Calculated properties

compound & space group & experimental value & method & remark & result \\
\hline
In2Ga3AlP6 (indium gallium aluminum phosphide) & #156 & - & PET-MAD-S 1.6 (machine-learned potential) & - & Hill-averaged shear modulus G_H 41.13 GPa; VRH-averaged elastic modulus E 104.1 GPa; elastic constant C11 131.8 GPa; elastic constant C12 51.21 GPa; elastic constant C13 33.59 GPa; elastic constant C33 165.6 GPa \\
RbZnAs (rubidium zinc arsenide) & #194 & - & PET-OMat-S (machine-learned potential) & - & Hill-averaged shear modulus G_H 20.67 GPa; VRH-averaged elastic modulus E 49.85 GPa; elastic constant C11 84.57 GPa; elastic constant C12 20.29 GPa; elastic constant C13 6.64 GPa; elastic constant C33 39.60 GPa \\
V3TiC2Ge2 & P3m1 & - & PBEsol & - & Hill-averaged shear modulus G_H 106.6 GPa; VRH-averaged elastic modulus E 270.2 GPa; elastic constant C11 296.5 GPa; elastic constant C12 131.1 GPa; elastic constant C13 144.1 GPa; elastic constant C33 310.6 GPa \\
TiRuCN & Pmm2 & - & MACE-MPA-0 (machine-learned potential) & doubtful: the cell is unstable against strain in DFT & Hill-averaged shear modulus G_H 80.49 GPa; VRH-averaged elastic modulus E 217.5 GPa; isotropic Poisson ratio (VRH) 0.351; v_L (polycrystal) 6.858 km s⁻¹; polycrystalline shear wave velocity 3.285 km s⁻¹; θ_D from the mean sound velocity 515.0 K \\
CaYCu2Ge2 (calcium yttrium copper germanide) & #164 & - & PET-OMat-S (machine-learned potential) & - & Hill-averaged shear modulus G_H 39.43 GPa; VRH-averaged elastic modulus E 98.66 GPa; elastic constant C11 150.7 GPa; elastic constant C12 45.22 GPa; elastic constant C13 46.98 GPa; elastic constant C33 65.18 GPa \\
CuAu-type CuInSe2 & - & CuInSe2 (I-42d): shear modulus 21.81 GPa (polycrystal, 295 K, from pulse-echo speeds of sound); CuInSe2 (chalcopyrite, I-42d): Young's modulus 68.8 GPa (ultrasound) & PET-OMAD-S (machine-learned potential) & - & Hill-averaged shear modulus G_H 20.52 GPa; VRH-averaged elastic modulus E 55.28 GPa; elastic constant C11 97.01 GPa; elastic constant C12 33.36 GPa; elastic constant C13 52.03 GPa; elastic constant C33 74.18 GPa \\
ordered Mg0.125Cd0.5Hg0.375Te & #156 & - & PET-MAD-S 1.6+D3(BJ) (machine-learned potential) & - & Hill-averaged shear modulus G_H 13.14 GPa; VRH-averaged elastic modulus E 35.56 GPa; elastic constant C11 59.18 GPa; elastic constant C12 33.83 GPa; elastic constant C13 26.79 GPa; elastic constant C33 69.81 GPa \\
La2AgCuSi2 (lanthanum silver copper silicide) & #187 & - & PET-OMat-S (machine-learned potential) & - & Hill-averaged shear modulus G_H 38.39 GPa; VRH-averaged elastic modulus E 98.43 GPa; elastic constant C11 141.6 GPa; elastic constant C12 50.52 GPa; elastic constant C13 54.16 GPa; elastic constant C33 90.46 GPa \\
ordered AlP0.5As0.5 & #11 & - & LDA & - & Hill-averaged shear modulus G_H 39.71 GPa; VRH-averaged elastic modulus E 101.1 GPa; isotropic Poisson ratio (VRH) 0.273; empirically estimated Vickers hardness 5.996 GPa; v_L (polycrystal) 6.471 km s⁻¹ \\
La2S3 (lanthanum sulfide) & #167 & - & PBEsol & - & Hill-averaged shear modulus G_H 17.04 GPa; VRH-averaged elastic modulus E 46.55 GPa; elastic constant C11 99.30 GPa; elastic constant C12 65.70 GPa; elastic constant C13 43.12 GPa \\
Nb2HgCl6 & C2/m & - & rVV10 & - & Hill-averaged shear modulus G_H 9.47 GPa; VRH-averaged elastic modulus E 24.92 GPa; isotropic Poisson ratio (VRH) 0.316 \\
ordered Mg0.5Hg0.5Te & #31 & - & BLYP & - & Hill-averaged shear modulus G_H 12.27 GPa; VRH-averaged elastic modulus E 32.17 GPa; isotropic Poisson ratio (VRH) 0.311; v_L (polycrystal) 2.917 km s⁻¹; polycrystalline shear wave velocity 1.528 km s⁻¹ \\